With r²SCAN+rVV10, we obtain for orthorhombic SrAu₃Si₂ [Cmcm, #63] a modulus of rigidity of 43 GPa and a modulus of elasticity of 113 GPa. Calculations on rhombohedral La₈P₄S₃ [R3̄m, #166] with r²SCAN+rVV10 yield a cell volume per atom of 28.1 Å3/atom. With DFT-PBEsol, we obtain for tetragonal TiPd₅Si [P4/mmm, #123] a room-temperature resistivity of 24.9 μΩ-cm. With DFT-PBEsol, we obtain for the (202̄3) facet of hexagonal LaPdAs [P6₃/mmc, #194] an E_surf of 1.18 J/m². With r²SCAN+rVV10, we obtain for monoclinic Ag₂CdSiTeS₃ [Cm, #8] a crystallographic density Dx of 5.07 g cm⁻³, an energy relative to competing phases of 79 meV/atom and an E_coh per atom of 3.47 eV per atom. With r²SCAN+rVV10, we obtain for monoclinic Rb₂KGdI₆ [C2, #5] a crystallographic density Dx of 3.83 g cm⁻³, an energy relative to competing phases of 55 meV/atom and an E_coh per atom of 3.18 eV per atom. Experimentally, TbBiV2O8 (alloy, I41/amd) has a band gap of 2.62 eV (diffuse reflectance). Calculations on tetragonal TbBiV₂O₈ [I4̄m2, #119] with DFT-HSE06 (remark: 4f levels left out) yield a computed band gap of 4.20 eV. With DFT-r2SCAN, we obtain for the (101̄2) facet of hexagonal ZrTi₂ [P6/mmm, #191] a work function of 3.66 eV.